First-principles data

Compound & Space group & System & Method & Remark & Result & experiment \\
\hline
YPt₂Si & Pnma, No. 62 & - & r2SCAN & - & formation energy per atom -1.24 eV/atom & - \\
Rh–Si(110) contact with 1 ML of BeTe inserted at the interface & - & - & PBEsol line-up and work functions (HSE06 valence edge cancels) & - & pinning parameter S 0.15 & - \\
CsNa₂YCl₆ & P2₁, No. 4 & - & r2SCAN+rVV10 & - & magnetic moment 0.00 μ_B/atom & - \\
CsCl-type LaIn(2 1 0) surface & - & - & r2SCAN+rVV10 & - & vacuum work function 3.17 eV & - \\
Ac₂Ru₂Al & Cmce, No. 64 & - & r2SCAN & - & formation energy per atom -0.32 eV/atom & - \\
monoclinic rubidium tantalate & - & - & r2SCAN & - & volume 16.7 Å3/atom & volume 16.53 Å³/atom (diffraction) \\
KSbO3 & R-3 & (0001) surface & DD-RSH-CAM, with the vacuum from r2SCAN+rVV10 & - & E_vac − E_VBM (DD-RSH-CAM, lowest-energy surface) 6.37 eV; depth of the DD-RSH-CAM conduction band minimum below the vacuum level -0.13 eV & - \\
GaN: the GaN(10−10) surface with 2 N and 4 H added, structure 67f3a2 & - & - & our DFT code (PBEsol) & - & energy change from the start -6.32 eV & - \\
Cu₂ICl & I4̄2d, No. 122 & ion: Cu, by: vacancy & the learned potential PET-MAD (on structures that it relaxed and DFT didn't) & - & copper vacancy migration energy E_m (machine-learning interatomic potential) 0.09 eV; activation energy for copper migration in all three dimensions by the vacancy mechanism, from a machine-learned interatomic potential 0.09 eV & - \\
Na₅ICl₄ & I4/m, No. 87 & - & DD-RSH-CAM with spin-orbit coupling & - & calculated difference between the lowest direct and fundamental band gaps (E_dir − E_g) in DD-RSH-CAM 0.00 eV & - \\
hBN with C on B(0,0) B(0,1) B(1,1) B(1,2) N(0,0) N(0,1) N(1,1) N(1,2) at (+1.8, +0.2)% strain & - & - & ΔSCF with r2SCAN (spin-purified singlet) & - & E_ZPL 1.855 eV & - \\
H|Ge1Si1|H at −0.7% strain with 15×10¹² electrons per cm² & - & - & Quantum ESPRESSO (PBE, charged gate) & - & Stark-induced change in the band gap 61 meV; V_gate 2.41 V; capacitance equivalent thickness 1.68 nm & - \\
NdCuSi(1 1 2) surface & I4₁md, No. 109 & - & RPBE & - & RPBE molecular adsorption energy of N₂ -0.15 eV & - \\
TlAlSe2 & I4/mcm & - & HSE06+D3 & - & calculated smallest direct gap 0.87 eV; volumetric mass density 6.55 g/cm³ & - \\
NaLi₃I₃Cl & Pm3̄m, No. 221 & - & HSE06 & - & calculated bandgap energy 5.18 eV & - \\
Tl2Zn3Ga4S12 & I-4 & - & r2SCAN+rVV10 & - & magnetic moment 0.00 μ_B/atom & - \\
HfO2: polar orthorhombic HfO2 with 1 H added, in charge state +1, structure 7dbc4e & - & - & our DFT code (PBEsol) & - & energy change from the start -0.55 eV & - \\
PdSb2F14 & P-1 & - & HSE06 & - & calculated bandgap energy 2.32 eV & - \\
diamond (C) containing 10^19.7 B atoms/cm³, synthesized in 10^−1 bar of hydrogen at 1700 °C and subsequently heat-treated at 700 °C & - & - & HSE (25% exact exchange, 33% in cubic BN) defect energies in mass action & hydrogen from H2 or its compound with the anion, whichever gives it the lower chemical potential & base-10 logarithm of the hole concentration per cm³ 18.20; solute supersaturation Δμ -0.0899 eV & - \\
Si: silicon with 2 C and 1 O added, and 2 Si removed, structure 2c3c21 & - & - & our DFT code (PBEsol) & - & energy change from the start -0.55 eV & - \\
Li3TaO4 & P2/c & - & a hybrid's calculation of manganese's light (HSE06 ΔSCF on r2SCAN+U's structure, scaled to measurement) & - & ²E → ⁴A₂ transition energy of Mn⁴⁺ 1.75 eV & - \\
β-LiAsSe₂ & - & - & HSE06 & - & calculated smallest direct gap 1.23 eV & band gap 1.11 eV (powder) \\
Au3NbTe4 & P-43m & - & r2SCAN+rVV10 & - & minimum anti-site pair energy 2.59 eV & - \\
EuOs₂P₂ & I4/mmm, No. 139 & face: (0 0 1) & a learned potential, on slabs that it relaxed and DFT didn't & - & area-weighted surface energy of the Wulff shape (MLIP-relaxed slabs, no DFT relaxation) 1.55 J/m^2; Wulff area fraction of the main facet family from slabs relaxed with a machine-learning potential but not with DFT 24 %; flatness of the Wulff construction from slabs optimized with a machine-learned interatomic potential and not with DFT 1.8; Wulff shape elongation (MLIP-relaxed slabs, no DFT relaxation) 1; equilibrium morphology sphericity (slabs optimised by ML potential, not by DFT) 0.91; A({001})/A_total in the Wulff construction (slabs relaxed by MLIP only, not DFT) 24 % & - \\